When ScAgAl (space group P63/mmc) is calculated with r2SCAN meta-GGA, the hyperbolic bandwidth is 0.09 eV and the absorptive part ε2 of the interband dielectric function averaged from 800 to 2500 nm is 19.
When Ba2 Cu1 F6 (space group Cmce, #64) is calculated with HSE06 hybrid DFT, the theoretical lowest direct bandgap is 4.75 eV.
When Bi3 Ca6 P1 (space group C2/m, #12) is calculated with r²SCAN+rVV10, the energy separation between the two highest valence bands is 0.00 eV.
We ran r2SCAN meta-GGA on Nb2 Rh1 V1 (space group Ama2, #40) and found that its 450 nm reflectance is 63 %, its 550 nm reflectance is 69 %, its 633 nm reflectance is 68 % and its 650 nm reflectance is 68 %.
We ran r2SCAN meta-GGA on Nb6 Zn7 (space group R-3m, #166) and found that its bulk modulus is 162 GPa.
We ran r2SCAN meta-GGA on Ca3 Cu4 Sb4 (space group P-3m1, #164) and found that its 450 nm reflectance is 39 %, its 550 nm reflectance is 46 %, its 633 nm reflectance is 41 % and its 650 nm reflectance is 39 %.
We ran r²SCAN+U on Cr1 In1 O6 Sr3 (space group R-3c, #167) and found that its mean local plus induced spin moment per Cr atom is 3 μ_B.
When InSn5 (space group Cmmm) is calculated with r2SCAN meta-GGA, the electronic density of states at the Fermi level N(EF) is 0.54 per eV per atom.
We ran r2SCAN meta-GGA on Ag2 Ga1 Sn1 (space group P2₁/m, #11) and found that its hyperbolic bandwidth is 0.00 eV and its absorptive part ε2 of the interband dielectric function averaged from 800 to 2500 nm is 53.
When Rh2Sb (space group Fm-3m) is calculated with r2SCAN meta-GGA, the ħω_p is 5.83 eV, the root mean square (RMS) electron velocity on the Fermi surface is 7.64 ×10⁵ m/s and the λ × ρ0 is 11.4 ×10⁻¹⁶ Ω m².
We ran r2SCAN meta-GGA on Cu5 Pd1 Sc6 (space group Cmmm, #65) and found that its single-crystal elastic constant C44 is 48.0 GPa, its single-crystal elastic constant C55 is 47.5 GPa and its single-crystal elastic constant C66 is 36.0 GPa.
When hafnium diarsenide (space group Pnma, #62) is calculated with r2SCAN meta-GGA, the electronic density of states at the Fermi level N(EF) is 0.090 per eV per atom.
When Ba1 O3 (space group Aea2, #41) is calculated with r²SCAN shifted to the HSE06 gap, the long-wavelength limit of the optical refractive index n∞ is 1.71, the clamped-ion dielectric permittivity ε(∞) is 2.93, the real refractive index (589 nm) is 1.73, the birefringence in the long-wavelength limit is 0.103, the birefringence (λ = 589 nm) is 0.107 and the Abbe no. is 47.
When Ag2 F12 O1 Zr3 (space group R-3m, #166) is calculated with r2SCAN meta-GGA, the F 2p PDOS per atom integrated over occupied states is 5.6 and the occupied F 2p band center relative to the valence band maximum is -4.14 eV.
When rocksalt gallium telluride (space group Fm-3m, #225) is calculated with r2SCAN meta-GGA, the Im ε_inter at ħω = 3 eV is 12 and the Im ε_inter at ħω = 5 eV is 4.5.
We ran r2SCAN meta-GGA on Ta6RhAu (space group Pm-3) and found that its Bader partial charge averaged over Ta sites is 0.60 e, its Bader partial charge averaged over Rh sites is -1.73 e and its Bader partial charge averaged over Au sites is -1.88 e.
We ran r2SCAN meta-GGA on Al1 F6 K1 Tl2 (space group Fm-3m, #225) (remark: elastically unstable) and found that its single-crystal elastic constant C11 is 95.4 GPa, its single-crystal elastic constant C12 is 25.1 GPa and its single-crystal elastic constant C44 is -1.8 GPa.
We ran r2SCAN meta-GGA on Fe1 Ni2 (space group C2/m, #12) and found that its nearest-neighbour Fe–Ni distance is 2.46 Å and its smallest nickel–nickel separation d_min is 2.46 Å.
Measurements on Pb2SiO4 (C2) find a volume of 16.01 Å³/atom (diffraction). We ran r2SCAN meta-GGA on lead orthosilicate (space group P-1, #2) and found that its atomic volume is 16.1 Å³ per atom.
We ran r2SCAN meta-GGA on La4 Zn5 Zr1 (space group P4/mmm, #123) and found that its electronic density of states at the Fermi level N(EF) is 0.89 per eV per atom.
When Cu6 Mn1 Pt2 (space group C2/m, #12) is calculated with r2SCAN meta-GGA, the density of states at the Fermi level with spin-orbit coupling is 0.33 per eV per atom and the spin-orbit-corrected cohesive energy E_coh is 4.29 eV atom⁻¹.
When Cs2 Hf1 S2 Se1 (space group Cmcm, #63) is calculated with r²SCAN+rVV10, the nearest-neighbour Hf–Se distance is 2.48 Å, the nearest-neighbour Hf–S distance is 2.50 Å and the nearest-neighbour Cs–S distance is 3.49 Å.
We ran r²SCAN+U+rVV10 on Cl8 Co2 Cr1 Tl1 (space group R-3, #148) and found that its Co-site μ_spin magnitude (incl. SOC) is 2.55 μ_B, its Cr-site μ_spin magnitude (incl. SOC) is 2.71 μ_B and its total spin magnetic moment with spin-orbit coupling is 3.00 μB per formula unit.
When F6 Mo1 Sr1 (space group C2/m, #12) is calculated with r²SCAN+U, the theoretical density is 3.04 g/cm³.